ZrGa2 in Fddd
functional: DFT-PBE
formation energy: -0.33 eV per atom

Ga2GeSiO7 in Cm
functional: DFT-PBEsol
mean bond length between the Ga site and its 6 nearest neighbours: 2.078 Å

tetragonal Cd4CCl4 in I4/mmm
functional: SevenNet-l3i5 (machine-learned potential)
bulk modulus K: 60 GPa

cubic ordered Na0.25Li1.75O in P-43m
functional: GW (G0W0@PBE)
calculated min. direct gap: 6.705 eV

ilmenite-type manganese metagermanate in R-3, pressurized to 15 GPa
functional: DFT-HSE06
calculated VBM–CBM gap: 3.84 eV

monoclinic ordered NiGe0.25Si0.75 in Pm, (001) plane strained biaxially by +2%
functional: PET-OMat-S (machine-learned potential)
cell volume per atom: 12.7 Å3/atom

WMoS2Se2 in Pm, +3% biaxial strain in the (001) plane
functional: HSE06@PBE
calculated min. direct gap: 1.737 eV
experimental value: WMoS2Se2 (alloy, P63/mmc): optical gap 1.74 eV (nanostructure, UV-Vis absorbance)

trigonal selenium
functional: r²SCAN+D3(BJ)
density ρ: 4.854 g/cm3
⟨dNN⟩: 2.384 Å
c-axis lattice parameter: 5.021 Å
minimum nearest-neighbour distance for Se: 2.384 Å
experimental value: density 4.79 g/cm³ (metallic, 298 K), a = 4.364, c = 4.959 Å (gray, hexagonal)

monoclinic SbSe2 in C2/c
functional: SCAN
calculated min. direct gap: 0.371 eV

alpha-NaVO2, (001) plane strained biaxially by -1.5%
functional: PBE+U
remark: not the ground state
maximum spin magnetic moment on a single atom: 1.746 μ_B
experimental value: unstrained NaVO2 (C2/m): ordered moment 0.98 μB (powder, for V)

orthorhombic TiSnS4 in Imma, pressurized to 3 GPa
functional: DFT-PBE
cell volume per atom: 21.2 Å3/atom

orthorhombic SnSi2O6 in C222
functional: GLLB-SC
remark: doubtful
mh* (harmonic average over directions): 2.186 mₑ

beta-cristobalite silica in I-42d, (001) plane strained biaxially by -0.5%
functional: PET-OMAD-S (machine-learned potential)
energy difference ΔE with respect to the unstrained lattice: 0.088 meV/atom
avg. in-plane stress (+ = tension): -0.184 GPa

MgCr2O4 in Fd-3m, -2.4% uniaxial strain along [111]
functional: BLYP
remark: not the ground state
maximum spin magnetic moment on a single atom: 2.769 μ_B
experimental value: unstrained MgCr2O4 (Fd-3m): ordered moment 2.63 μB (for Cr, 4.2 K)

orthorhombic HfTaZr2Si4 in Pmmm, in the HfTaV2Si4 lattice
functional: DFT-PBE
calculated VBM–CBM gap: 0.00 eV

rhombohedral nickel hexachlorostannate (NiSnCl6) in R3
functional: r²SCAN0
maximum spin magnetic moment on a single atom: 1.703 μ_B